DFT results

Crystal & Symmetry & Case & measured & Theory & Cell volume per atom [Å3/atom] \\
\hline
MgYPdCu & F-43m, #216 & - & - & DFT (LDA) & 17 \\
Ca5B3O9F & Cm, #8 & - & volume = 12.59 Å³/atom (diffraction) & DFT-r2SCAN & 13 \\
InBiS3 & Pnma, #62 & - & - & DFT-r2SCAN & 25 \\
MgHgZn2S4 & R3m, #160 & - & - & DFT-r2SCAN & 22 \\
tritin tetraoxide & P21/c, #14 & +1% uniaxial strain along [001] & - & DFT (LDA) & 16 \\
LaY2O4I & P4/mmm, #123 & - & - & DFT-HSE06 & 19 \\
Cd4ZnS4Se & R3m, #160 & - & - & Stillinger-Weber (force field) & 24 \\
Ga4SiGe3P4 & Cm, #8 & - & - & PET-MAD-S 1.6 (machine-learned potential) & 21 \\
Zn2HgAsI3 & Pm, #6 & +1.6% biaxial strain in the (010) plane & - & DFT-PBEsol & 34 \\
trilithium nitride & Pm-3m, #221 & -1% uniaxial strain along [001] & unstrained Li3N (P6/mmm): volume = 11.36 Å³/atom (diffraction) & DFT-PBEsol & 14 \\
V2Cu2C & R-3m & - & - & rMS-RPBEl & 12 \\
NaSnAs & P3m1 & - & - & vdW-DF & 30 \\